DFT results

compound & symmetry & case & measured & functional & V/N [Å³/atom] \\
\hline
AlB2-type manganese diboride & - & +0.75% [1-100] uniaxial strain & unstrained MnB2 (P6/mmm): volume 7.93 Å³/atom (diffraction) & r²SCAN & 7.9 \\
TiVN & P4/nmm, no. 129 & - & - & r²SCAN & 11.0 \\
HgO & P63mc & - & HgO (Imm2): volume 16.13 Å³/atom (diffraction) & r²SCAN & 17.4 \\
tungsten digermanide (WGe2) & I4/mmm, no. 139 & - & - & GGA-PBEsol & 14.9 \\
CaLuZn4 & F-43m, no. 216 & - & - & N12 & 18.7 \\
rhombohedral lanthanum aluminum oxide & - & +1.6% [0001] uniaxial strain & unstrained LaAlO3 (R-3c): volume 10.85 Å³/atom (diffraction) & r²SCAN & 11.0 \\
In2BP3 & Imm2, no. 44 & - & - & r²SCAN & 20.2 \\
La2H2Te2SeS & Pm, no. 6 & - & - & HSE & 27.2 \\
RuRh2Pt & I-4m2 & - & - & WC & 13.9 \\
V3WAl2C2 & P3m1, no. 156 & - & - & MS-PBEl & 12.3 \\
GaAl3N3As & Pm, no. 6 & -0.8% [100] uniaxial strain & - & DFT-LDA & 12.8 \\
Ta3AlC & Cmcm, no. 63 & - & - & HSE03 & 14.7 \\
C49 titanium disilicide & - & - & TiSi2 (Fddd): volume 14.14 Å³/atom (diffraction) & HSE & 14.0 \\
TiSnS4 & P3m1 & -1% biaxial strain in the (0001) plane & - & DFT-LDA & 19.7 \\
GeBi2Te4 & R-3m, no. 166 & -2.4% [1-100] uniaxial strain & unstrained GeBi2Te4 (R-3m): volume 29.61 Å³/atom (diffraction) & rVV10 & 33.6 \\
niobium disulphide (NbS2) & R-3m, no. 166 & pressurized to 1.5 GPa & - & DFT-LDA & 17.9 \\
Zn4SSe3 & P3m1 & - & - & optB86b-vdW & 22.2 \\
Zn3Se2Te & Imm2, no. 44 & - & - & GGA-PBEsol & 24.2 \\
MgCdSSe & Pmm2, no. 25 & +1.6% biaxial strain parallel to (010) & - & BEEF-vdW & 27.2 \\
RhGeO4 & Cmmm, no. 65 & -1% [010] uniaxial strain & - & DFT-LDA & 9.7 \\
InAl2As3 & I-4m2, no. 119 & - & - & HSE & 24.6 \\
barium hexafluorotitanate (BaTiF6) & Fm-3m, no. 225 & - & - & DFT-LDA & 21.2 \\
Be3Zn2S3Se2 & R3m & - & - & mBEEF & 17.7 \\
CuHg2GaS4 & I-4, no. 82 & - & - & GGA-PBEsol & 21.6 \\